{"formula": "PbSnSSe", "sg": "Pmm2", "case": "+1.2% shear strain between [100] and [010]", "xc": "PBE", "average nearest-neighbor distance [angstrom]": 2.900, "shortest Sn–X distance (X in the first shell) [angstrom]": 2.894, "maximum first-shell bond length around tin [angstrom]": 3.162}
{"formula": "Co2MoVP4 (cobalt molybdenum vanadium phosphide)", "sg": "P-6m2, #187", "case": "[0001] axis strained by +3%, remaining dimensions unchanged", "xc": "LDA", "average nearest-neighbor distance [angstrom]": 2.288, "shortest Mo–X distance (X in the first shell) [angstrom]": 2.467, "maximum first-shell bond length around molybdenum [angstrom]": 2.816}
{"formula": "VSnS4 (vanadium tin sulfide)", "sg": "P3m1, #156", "case": "(0001) in-plane biaxial strain of -2.25%, no out-of-plane cell relaxation", "xc": "PBE+D3(BJ)", "average nearest-neighbor distance [angstrom]": 2.450, "shortest Sn–X distance (X in the first shell) [angstrom]": 2.509, "maximum first-shell bond length around tin [angstrom]": 2.511}
{"formula": "Ag2ClBr", "sg": "Amm2", "case": "on the lattice of In2ClBr", "xc": "PBEsol", "average nearest-neighbor distance [angstrom]": 2.551, "first-shell ⟨d⟩ at the Ag site [angstrom]": 3.342}
{"formula": "intermetallic LaZn", "sg": "Pm-3m, #221", "case": "at the lattice parameters of YZn", "xc": "PBE", "average nearest-neighbor distance [angstrom]": 3.100, "average of the 8 shortest interatomic distances from the La site [angstrom]": 3.100}
{"formula": "Co3NiC2 (cobalt nickel carbide)", "sg": "Pm, #6", "case": "(001) in-plane biaxial strain of +2.4%, no out-of-plane cell relaxation", "xc": "PBEsol", "average nearest-neighbor distance [angstrom]": 1.892, "shortest Ni–X distance (X in the first shell) [angstrom]": 1.938, "maximum first-shell bond length around nickel [angstrom]": 1.960}
{"formula": "Li2FeNi3O8", "sg": "R-3m", "case": "+3% uniaxial strain along [0001], other dimensions held", "xc": "PBEsol", "remark": "doubtful", "average nearest-neighbor distance [angstrom]": 1.909, "shortest Li–X distance (X in the first shell) [angstrom]": 1.957, "maximum first-shell bond length around lithium [angstrom]": 1.979}
{"formula": "NaTaSO2", "sg": "P4/mmm", "case": "+2% biaxial strain in the (110) plane, other dimensions held", "xc": "LDA", "average nearest-neighbor distance [angstrom]": 2.233, "shortest Na–X distance (X in the first shell) [angstrom]": 2.756, "maximum first-shell bond length around sodium [angstrom]": 2.811}
{"formula": "strontium titanate", "sg": "P4mm, #99", "case": "(001) in-plane biaxial strain of +1.6%, no out-of-plane cell relaxation", "xc": "PBEsol", "average nearest-neighbor distance [angstrom]": 2.088, "shortest Sr–X distance (X in the first shell) [angstrom]": 2.729, "maximum first-shell bond length around strontium [angstrom]": 2.824}
{"formula": "PtS2", "case": "sheet, +1.2% biaxial strain in its plane", "xc": "PBE", "average nearest-neighbor distance [angstrom]": 2.409, "vertical distance between the top and bottom atoms [angstrom]": 2.409, "shortest Pt–X distance (X in the first shell) [angstrom]": 2.409, "maximum first-shell bond length around platinum [angstrom]": 2.409}
{"formula": "Hf2MoN3 (hafnium molybdenum nitride)", "sg": "P-3m1, #164", "case": "at the lattice parameters of Ti2MoN3", "xc": "PBEsol", "average nearest-neighbor distance [angstrom]": 2.111, "average of the 6 shortest interatomic distances from the Hf site [angstrom]": 2.126}
{"formula": "B2NAs", "sg": "P-3m1, #164", "case": "at the lattice parameters of B2NP", "xc": "rVV10", "remark": "doubtful", "average nearest-neighbor distance [angstrom]": 1.702, "average of the 3 shortest interatomic distances from the As site [angstrom]": 2.131}
{"formula": "NbMo3C2N2", "sg": "P3m1, #156", "case": "(0001) in-plane biaxial strain of +3.6%, no out-of-plane cell relaxation", "xc": "r2SCAN", "average nearest-neighbor distance [angstrom]": 2.215, "shortest Mo–X distance (X in the first shell) [angstrom]": 2.183, "maximum first-shell bond length around molybdenum [angstrom]": 2.308}
{"formula": "tungsten mononitride", "sg": "P6_3mc, #186", "case": "(10-10) in-plane biaxial strain of +2.4%, no out-of-plane cell relaxation", "xc": "PBEsol", "average nearest-neighbor distance [angstrom]": 2.046, "shortest N–X distance (X in the first shell) [angstrom]": 2.046, "maximum first-shell bond length around nitrogen [angstrom]": 2.099}
{"formula": "Cu12Sn3Sb (copper tin antimonide)", "sg": "Pmm2, #25", "case": "(001) in-plane biaxial strain of +1.5%, no out-of-plane cell relaxation", "xc": "r2SCAN", "average nearest-neighbor distance [angstrom]": 2.633, "shortest Cu–X distance (X in the first shell) [angstrom]": 2.589, "maximum first-shell bond length around copper [angstrom]": 3.059}
{"formula": "Sc5AlN6 (scandium aluminum nitride)", "sg": "C2/m, #12", "case": "[100] axis strained by +2.25%, remaining dimensions unchanged", "xc": "r2SCAN", "average nearest-neighbor distance [angstrom]": 2.204, "shortest Sc–X distance (X in the first shell) [angstrom]": 2.216, "maximum first-shell bond length around scandium [angstrom]": 2.300}
{"formula": "MoPd2NiGe2 (molybdenum palladium nickel germanide)", "sg": "P-4m2, #115", "case": "(100)-plane biaxial strain: -0.8%", "xc": "r2SCAN", "remark": "doubtful: the cells may differ in a second way, such as a distortion that only some of them made, so their differences needn't come from the stated change", "average nearest-neighbor distance [angstrom]": 2.458, "shortest Mo–X distance (X in the first shell) [angstrom]": 2.517, "maximum first-shell bond length around molybdenum [angstrom]": 2.578}
{"formula": "hafnium ditelluride", "sg": "P-3m1, #164", "xc": "PBE+D3(BJ)", "average nearest-neighbor distance [angstrom]": 2.870, "lattice constant a [angstrom]": 3.883, "unit-cell parameter c [angstrom]": 6.561, "average of the 3 shortest interatomic distances from the Te site [angstrom]": 2.870, "experiment": "a = 3.951, c = 6.658 Å"}
{"formula": "MoGeSi", "sg": "I4mm, #107", "case": "(001) in-plane biaxial strain of +2.4%, no out-of-plane cell relaxation", "xc": "PBEsol", "average nearest-neighbor distance [angstrom]": 2.626, "shortest Ge–X distance (X in the first shell) [angstrom]": 2.607, "maximum first-shell bond length around germanium [angstrom]": 2.734}
{"formula": "InGaAl4As6 (indium gallium aluminum arsenide)", "sg": "C222, #21", "case": "(001) in-plane biaxial strain of +2.4%, no out-of-plane cell relaxation", "xc": "r2SCAN", "average nearest-neighbor distance [angstrom]": 2.512, "shortest In–X distance (X in the first shell) [angstrom]": 2.647, "maximum first-shell bond length around indium [angstrom]": 2.647}
{"formula": "Ru6Rh7Co", "sg": "P3m1", "case": "+2% biaxial strain in the (0001) plane, other dimensions held", "xc": "PBE", "average nearest-neighbor distance [angstrom]": 2.663, "shortest Ru–X distance (X in the first shell) [angstrom]": 2.586, "maximum first-shell bond length around ruthenium [angstrom]": 2.769}
{"formula": "NbPO5", "sg": "Cc", "case": "on the lattice of NbSbO5", "xc": "PBE", "average nearest-neighbor distance [angstrom]": 1.658, "average of the 6 shortest interatomic distances from the P site [angstrom]": 2.062}
{"formula": "ZrTaCSi", "sg": "R3m, #160", "case": "at the lattice parameters of TiTaCSi", "xc": "r2SCAN", "average nearest-neighbor distance [angstrom]": 2.285, "average of the 3 shortest interatomic distances from the Zr site [angstrom]": 2.226}
{"formula": "ordered In0.25Ga0.25Al0.5N", "sg": "I-42m, #121", "case": "+4.5% [100]/[001] shear strain", "xc": "PBE", "average nearest-neighbor distance [angstrom]": 1.948, "shortest Ga–X distance (X in the first shell) [angstrom]": 1.957, "maximum first-shell bond length around gallium [angstrom]": 1.989}